With r2SCAN meta-GGA, we obtain for As2 Cs2 Sn1 [Ibam] an average volume per atom of 41 Å^3/atom. Measurements on it find a volume of 39.40 Å³/atom (diffraction). With DFT (PBEsol), we obtain for As1 B1 P1 Tl1 [R3m] an average volume per atom of 20 Å^3/atom. Calculations on hexagonal-diamond Ge [P6₃/mmc] (+2% uniaxial strain along [11-20]) with RPBE yield an average volume per atom of 25 Å^3/atom. Experimentally, unstrained Ge (Fd-3m) has a volume of 22.63 Å³/atom (diffraction). With PET-OMat-S (machine-learned potential), we obtain for Co1 La2 Mn1 O6 [Fm3̄m] an average volume per atom of 12 Å^3/atom. With PET-OMat-S (machine-learned potential), we obtain for Fe1 Ni1 O5 Ti1 [Amm2] an average volume per atom of 11 Å^3/atom. With DFT (PBEsol), we obtain for Ta3AlC2 [P63/mmc] an average volume per atom of 13 Å^3/atom. Measurements on it find a volume of 13.18 Å³/atom (293 K, diffraction). With r2SCAN meta-GGA, we obtain for C3 Hf8 N3 [C2/m] (+2% biaxial strain in the (001) plane) an average volume per atom of 14 Å^3/atom. With PET-MAD-S 1.6 (machine-learned potential), we obtain for Al1 Br2 P2 Sb1 [P2/m] (at 1 GPa) an average volume per atom of 24 Å^3/atom. With DFT (PBEsol), we obtain for W2MoN3 [P-6m2] an average volume per atom of 10 Å^3/atom. With PBE+U, we obtain for CdCo2As2O8 [Fddd] an average volume per atom of 13 Å^3/atom. Calculations on CuAu-type CuGaSe₂ with PET-OMAD-S (machine-learned potential) yield an average volume per atom of 21 Å^3/atom. In the lab, CuGaSe2 (I-42d) shows a volume of 21.76 Å³/atom (293 K, diffraction). With MACE-MPA-0+D3(BJ) (machine-learned potential), we obtain for Cs2PbSnBr6 [Fm-3m] an average volume per atom of 41 Å^3/atom. With DFT (PBEsol), we obtain for cubic perovskite BaMoO3 [Pm-3m] an average volume per atom of 13 Å^3/atom. With PET-OMAD-S (machine-learned potential), we obtain for Li1 Mg14 O16 Sb1 [P4/mmm] an average volume per atom of 10 Å^3/atom. With DFT (PBE), we obtain for Ag1 Bi2 Cu2 Ni3 [Pmm2] an average volume per atom of 16 Å^3/atom. Calculations on As1 Nb1 [I4₁md] with PET-OMAD-S (machine-learned potential) yield an average volume per atom of 17 Å^3/atom. Experiment gives As1 Nb1 (I41md) a volume of 17.39 Å³/atom (diffraction). Calculations on Nb3 Se8 Ta1 [P2/m] with GFN1-xTB (tight binding) yield an average volume per atom of 17 Å^3/atom. Calculations on YIn3 [Pm-3m] (at 10 GPa) with DFT (PBEsol) yield an average volume per atom of 21 Å^3/atom. When YIn3 (Pm-3m) at ambient pressure is measured, the volume is 24.33 Å³/atom (diffraction). Calculations on wurtzite InSb with DFT-LDA yield an average volume per atom of 33 Å^3/atom. In experiments on InSb (F-43m), the volume is 33.85 Å³/atom (diffraction). Calculations on F12 Pd1 Pt1 Rb4 [R3̄m] (at 6 GPa) with PET-MAD-S 1.6+D3(BJ) (machine-learned potential) yield an average volume per atom of 14 Å^3/atom. With DFT-LDA, we obtain for GeSnSTe [P4/mmm] (at 2 GPa) an average volume per atom of 24 Å^3/atom. Calculations on rock-salt VN [Fm3̄m] with MACE-MPA-0 (machine-learned potential) yield an average volume per atom of 8 Å^3/atom. In experiments on VN (Fm-3m), the volume is 8.77 Å³/atom (diffraction). Calculations on Sn2CGe [R3m] with DFT (PBE) yield an average volume per atom of 21 Å^3/atom. With PET-OMAD-S (machine-learned potential), we obtain for AgCuAl6 [P4/mmm] (-0.8% biaxial strain in the (001) plane) an average volume per atom of 15 Å^3/atom.